We ran r2SCAN meta-GGA on orthorhombic CoB in Cmcm, orthorhombic and found that its volume is 7.6 Å³ per atom. Measurements on CoB (Pnma) find a volume of 7.86 Å³/atom (diffraction).
We ran PET-OMAD-S (machine-learned potential) on rhombohedral ordered Ba2Si0.5Ge0.5 in R-3m, rhombohedral and found that its formation energy is -0.39 eV per atom.
When monoclinic CdGe2O2Br2 in C2/m, monoclinic is calculated with DD-RSH-CAM, the theoretical band gap is 3.84 eV.
We ran HSE06 hybrid DFT on cubic Ni3Si in Fm-3m, cubic and found that its lowest optical phonon at the zone centre (negative if imaginary) is 197.1 cm⁻¹.